PET-OMat-S (machine-learned potential) run on pyrargyrite (silver orthothioantimonite), at 1.5 GPa finished: V/N = 22 A^3/atom [experiment: Ag3SbS3 (R3c) at ambient pressure: volume = 21.91 Å³/atom (diffraction)]
DFT (LDA) run on Ag₂In₂Si (Cm), at 8 GPa finished: V/N = 17 A^3/atom
PET-OMat-S (machine-learned potential) run on HfSiC2 (P3m1) finished: V/N = 13 A^3/atom
DFT (r2SCAN) run on CaCd₂As₂ (P3̄m1) finished: V/N = 24 A^3/atom [experiment: volume = 23.99 Å³/atom (diffraction)]